Simulation summary

formula, symmetry, system, functional, remark, cell volume per atom [Å³/atom], lab value
AlNiCuB2, Cmmm, "m/n superlattice, m = 2, n = 2", r2SCAN meta-GGA, -, 10, -
ZrRb2I3Br3, R3m, "m/n superlattice, m = 1, n = 1", PET-OMat-S (machine-learned potential), -, 42, -
Sr2Au, Fm-3m, -, DFT (PBEsol), -, 36, -
TaNbMo8, P4/n, 2 + 2 superlattice, SG4, -, 16, -
GaMn2Zr2GeC2, P-6m2, "m/n superlattice, m = 1, n = 1", r2SCAN meta-GGA, doubtful, 15, -
Zn4S2TeSe, I-4, "m/n superlattice, m = 1, n = 1", Stillinger-Weber (force field), -, 23, -
RhCoZr4, P4/nmm, "m/n superlattice, m = 2, n = 2", DFT (PBEsol), -, 18, -
TlSb2, P6/mmm, -, r2SCAN meta-GGA, -, 29, -
Cd3La, Fm-3m, -, PET-OMAD-S (machine-learned potential), -, 25, -
BiCsTe2, R3m, -, HSE06 hybrid DFT, -, 41, -
PbZrCa2O6, C2/m, -, SevenNet-l3i5 (machine-learned potential), -, 14, -
chalcopyrite InCuS2, I-42d, -, N12, -, 21, volume 21.22 Å³/atom (diffraction)
Au2WTaZr4, P4/mmm, "m/n superlattice, m = 1, n = 1", r2SCAN meta-GGA, -, 20, -
Ag3Pt, Pm-3m, -, HSE06 hybrid DFT, -, 17, -
Ba2Mg4Au2ZnCd, P4mm, 1 + 1 superlattice, SevenNet-0 (machine-learned potential), doubtful: it relaxed to a cell whose proportions differ from the given one's by over 8%, 27, -
Y2CuInC, P4/mmm, -, DFT (PBEsol), -, 19, -
CuLuSi, P63/mmc, -, DFT (PBEsol), -, 17, volume 17.33 Å³/atom (diffraction)
SnGeSi6, P2221, 2 + 2 superlattice, DFT (PBEsol), -, 22, -
IrAgBa2S4, Amm2, "m/n superlattice, m = 2, n = 2", HSE06 hybrid DFT, -, 26, -
zincblende ScN, -, -, DFT-LDA, -, 14, ScN (Fm-3m): volume 11.46 Å³/atom (diffraction)
CaSrO2, R-3m, "m/n superlattice, m = 1, n = 1", rigid-ion Morse (force field), -, 15, -
MnCoN2, P-4m2, 1 + 1 superlattice, SevenNet-0 (machine-learned potential), -, 10, -
HfTi2CrC4, Cm, -, DFT (PBEsol), -, 10, -
WC-type RuC, -, -, MS-PBEl, -, 10, -
Ir2VTa, P4/mmm, "m/n superlattice, m = 2, n = 2", r2SCAN meta-GGA, -, 15, -
CdZnCu2Ni2Y2, Pc, "m/n superlattice, m = 2, n = 2", SevenNet-0 (machine-learned potential), -, 18, -
Ir5WTi6, Cmmm, -, HSE06 hybrid DFT, -, 15, -
MgSiAsP, P-4, "m/n superlattice, m = 2, n = 2", PET-MAD-S 1.6 (machine-learned potential), -, 22, -
SrGeO3, Pm-3m, -, r2SCAN meta-GGA, -, 11, "SrGeO3 (C2/c): volume 15.91 Å³/atom (293 K, diffraction)"
Pd4Nb, I4/m, -, PET-OMAD-S (machine-learned potential), -, 15, -
TiZrO4, I-4m2, "m/n superlattice, m = 1, n = 1", SCAN+rVV10, -, 13, -
W, -, -, DFT-LDA, -, 15, "volume 15.85 Å³/atom (298 K, diffraction)"